Compound	Symmetry	System	measured	Method	Remark	Magnetic moment per atom [Bohr magnetons per atom]
TaVAu$_{10}$	Imm2	-	-	hybrid DFT (HSE06)	not the ground state	0.22
CuFeSb	P4/nmm	-	saturation moment per atom 0.5667 μB (polycrystal, 2 K, SQUID magnetometry)	r2SCAN+rVV10	-	0.86
LaMnPb	P4/nmm	-	-	DFT-PBEsol	not the ground state	1.25
CrBr$_{2}$Cl	P1	-	-	optB88-vdW+U	-	0.75
K2NiF4-type Sr$_{2}$VO$_{4}$	-	-	-	PBEsol+SOC	-	0.12
GdTaO$_{4}$	P2/c	biaxially strained by -1% in the (001) plane	unstrained GdTaO4 (C2/c): saturation moment per atom 1.147 μB (powder, saturating magnetisation at 2 K and 9 T)	rev-vdW-DF2+U	-	1.17
FeIrCu$_{2}$	P4mm	-	-	TM	not the ground state	0.65
Sc$_{2}$MnOs$_{2}$Sn	P$\bar{3}$m1	-	-	DFT (r2SCAN)	-	0.51
WMn2Pt	P4/mmm	+1.6% uniaxial strain along [110], other dimensions held	-	PBEsol+SOC	-	0.50
EuMgZnAl	F$\bar{4}$3m	pressurized to 1.5 GPa	-	hybrid DFT (HSE06)	-	1.77
NaBVO$_{4}$	I$\bar{4}$	-	-	r2SCAN+D3(BJ)	-	0.14
Cr3FeAl4	P4/mmm	-	-	AM05	not the ground state	1.07